Computed values

Compound  Symmetry  Functional  Result  lab value
LiCrTe2  P-3m1  r2SCANh  r2SCANh band gap 0.91 eV; ΔEg (smallest vertical gap minus band gap, r²SCANh) 0.38 eV  -
FeInN2  Pna2_1  r2SCANh  r2SCANh band gap 1.89 eV; ΔEg (smallest vertical gap minus band gap, r²SCANh) 0.20 eV  -
bismuthinite (bismuth sulfide)  Pnma  r2SCANh  r2SCANh band gap 2.07 eV  band gap 1.3 eV (orthorhombic)
silver iron sulfide  I-42d  r2SCANh  r2SCANh band gap 1.66 eV; ΔEg (smallest vertical gap minus band gap, r²SCANh) 0.28 eV  AgFeS2 (I-42d): band gap 0.88 eV (nanostructure, optical measurements on nanowire ensembles)